Computed values

rock-salt AgBr (Fm-3m) by DFT (PBE) -> static dielectric constant κ 16.7 [experiment: static permittivity = 12.5 (295 K)]
PbSnSe2Te (R3m) by r2SCAN+rVV10 -> electronic DOS in a window of about ±0.4 eV centered on the Fermi energy 0.391 states/eV per atom
Ta4VC5 (R-3m) by DFT (PBE) -> electronic DOS in a window of about ±0.4 eV centered on the Fermi energy 0.361 states/eV per atom
Ga5AlN6 (P31m), neutral vacancy on the gallium sublattice (V_Ga) (site 1 of 2), 36-atom cell, from the pure elements by DFT (PBEsol) -> defect formation energy 7.59 eV
Si2CGe (P3m1) by DFT (PBEsol) -> a 3.383 Å, c-axis length 18.02 Å
Sb2Te3 (R-3m), sheet, 2 layers by PBE+D3(BJ) -> ionization energy 4.64 eV
TiSi2, (001) film, about 7 Å thick by DFT (PBEsol) -> electronic DOS in a window of about ±0.2 eV centered on the Fermi energy 0.457 states/eV per atom
CsSrCl3 (Cmcm) by DFT (PBE) -> cell volume per atom 35.6 Å³ per atom